ClS₂Tl₅ in I4/mcm
functional: r2SCAN+rVV10
formation energy: -0.6 eV per atom

Ba₂Na₃Se₈V₂ in P1
functional: r²SCAN
formation energy: -1.3 eV per atom

LaCrOTe2 in Pnma
functional: r²SCAN
formation energy: -1.9 eV per atom

I₃La₃Ru in P-31m
functional: r2SCAN+rVV10
formation energy: -1.1 eV per atom

LaO₄Pd₃ in Pm-3n
functional: r²SCAN
formation energy: -1.5 eV per atom

Li3La3Tl2In in P-62m
functional: r²SCAN
formation energy: -0.4 eV per atom

BaCuHgO₄Sr in P4mm
functional: r²SCAN
formation energy: -1.8 eV per atom

BaMnSn in P4/nmm
functional: r²SCAN
formation energy: -0.5 eV per atom

BaBi₂F₈ in P1
functional: GGA-PBE
formation energy: -2.8 eV per atom

ILaNa₂O₆ in R-3
functional: r2SCAN+rVV10
formation energy: -1.8 eV per atom

Sr3I2Cl4 in P-3m1
functional: r2SCAN+rVV10
formation energy: -2.6 eV per atom

Ca₇Fe₂O₁₀ in R-3m
functional: r2SCAN+U
formation energy: -2.9 eV per atom

CaLiN in Pnma
functional: r2SCAN+rVV10
formation energy: -0.8 eV per atom
experiment: formation enthalpy -217 kJ/mol (powder, high-temperature oxide melt drop solution calorimetry)

O₄PbTa in Cc
functional: r2SCAN+rVV10
formation energy: -2.3 eV per atom

C₂H₅S₂Cl₉ in P1
functional: r2SCAN+D3
formation energy: -0.3 eV per atom

F₆InNaTl₂ in P-3m1
functional: PBE0
formation energy: -2.3 eV per atom

Mn₂PdPt in I4/mmm
functional: GGA-PBE
formation energy: -0.4 eV per atom

AgCl₃Co₂Se in R-3m
functional: r²SCAN
formation energy: -0.6 eV per atom

C₂Cl₄Li₃Lu₃ in P-3m1
functional: r²SCAN
formation energy: -1.6 eV per atom

scheelite O₄SrW
functional: r2SCAN+rVV10
formation energy: -2.9 eV per atom
experiment: formation enthalpy -1639 kJ/mol (298 K, Barin's thermochemical tables)

BrI₇Nb₂ in Pc, non-spin-polarized
functional: r2SCAN+rVV10
formation energy: -0.6 eV per atom

stannite-type CuMn2InSe4 in I-42m
functional: GGA-PBE
formation energy: -0.4 eV per atom

GeKLaS₄ in P2₁
functional: GGA-PBE
formation energy: -1.3 eV per atom

HfNa₂Se₃ in C2/m
functional: r²SCAN
formation energy: -1.5 eV per atom